- ordered MoVS₁.₅Se₂.₅ in Pm, no. 6, substitutional Bi impurity at the vanadium site (site 2 of 2), 1 in 4: rVV10 substitutional energy 4.51 eV
- Nb₆PtGa in I4/mmm, no. 139: DFT (PBEsol) (remark: without LO-TO splitting) ω_max(Γ) 244 cm-1
- K₂CdGeSe₄ in I4̄2m, no. 121, (100) surface plane, 7.9 Å film: MACE-MPA-0 (machine-learned potential) surface energy 0.18 J m-2
- LiZrAu4 in F-43m: DFT-LDA electronic DOS in a window of about ±0.4 eV centered on the Fermi energy 0.623 states/eV per atom
- Pd₈Sn₃ in C2/m, no. 12: DFT-LDA electronic DOS in a window of about ±0.4 eV centered on the Fermi energy 0.434 states/eV per atom
- In₂NbVO₈ in I4̄, no. 82: BEEF-vdW harmonic average of the effective mass of holes over crystal directions 2.214 m_e, highest phonon frequency at q = 0 for the cell used in the calculation 774.0 cm-1
- ZnGeSbP in I2₁2₁2₁, no. 24: HISS atomic volume 23.7 Å3/atom
- scheelite ScVO₄, substitutional As impurity at the vanadium site, 1 in 8: vdW-DF calculated largest Eg near the Fermi energy 2.572 eV, calculated energy separation between the highest filled and lowest empty states 2.572 eV [experiment: undoped ScVO4 (I41/amd): optical gap = 3.49 eV (77 K, lowest band of the luminescence excitation spectrum)]